DFT results

ScAuS₂ in P3m1, #156 by HISS+SOC (remark: without LO-TO splitting) → highest zone-center phonon 397 cm-1
Ga2AlAsSb2 in P3m1 by LDA (remark: without LO-TO splitting) → highest zone-center phonon 335 cm-1
Rb2ScInBr6 in R3, on the lattice of K2ScInBr6 by PBEsol (remark: without LO-TO splitting) → highest zone-center phonon 226 cm-1
LaPdZnGe2 in I-4m2 by r2SCAN (remark: without LO-TO splitting) → highest zone-center phonon 229 cm-1
TiSn₃SSe₇ in P3m1, #156 by rVV10 (remark: without LO-TO splitting) → highest zone-center phonon 294 cm-1
Ca₂Cu₂In in Immm, #71 by PBEsol (remark: without LO-TO splitting) → highest zone-center phonon 196 cm-1
NaCsSeO4 in I-4 by SevenNet-0 (machine-learned potential) (remark: without LO-TO splitting) → highest zone-center phonon 816 cm-1
HfHgS₂ in R-3m, #166 by PET-OMAD-S (machine-learned potential) (remark: without LO-TO splitting) → highest zone-center phonon 321 cm-1
Ge3N4 in P31c by PBEsol (remark: without LO-TO splitting) → highest zone-center phonon 876 cm-1 [observed: Ge3N4 (Fd-3m): highest zone-centre phonon 854 cm⁻¹ (polycrystal, Raman)]
ZnTe in F-43m, +1.6% uniaxial strain along [111] by r2SCAN (remark: without LO-TO splitting) → highest zone-center phonon 175 cm-1 [observed: unstrained ZnTe (zinc blende, F-43m): highest zone-centre phonon 177 cm⁻¹ (single crystal, 300 K, off-resonance Raman)]
PtAu₅ in Cmmm, #65, biaxially strained by -1.2% in the (100) plane by r2SCAN (remark: without LO-TO splitting) → highest zone-center phonon 156 cm-1
Ti₂ZnN MAX phase, -1.2% strain applied along the [1-100] axis by PBEsol (remark: without LO-TO splitting) → highest zone-center phonon 646 cm-1
Ga₃AlAs₃Sb in R3m, #160 by GAM (remark: without LO-TO splitting) → highest zone-center phonon 314 cm-1
strontium titanium oxide (SrTiO₃) in P2₁/m, #11, +3% strain applied along the [001] axis by PBEsol (remark: without LO-TO splitting) → highest zone-center phonon 835 cm-1 [observed: unstrained SrTiO3 (cubic perovskite, Pm-3m): highest zone-centre phonon 544 cm⁻¹ (single crystal, 300 K, infrared ellipsometry)]
NbTiMn₄ in F-43m, #216, in the HfTiMn₄ lattice by r2SCAN (remark: doubtful; without LO-TO splitting) → highest zone-center phonon 370 cm-1
Ba₂EuCaMg₂ in I4/mmm, #139 by r2SCAN (remark: not the ground state; without LO-TO splitting) → highest zone-center phonon 160 cm-1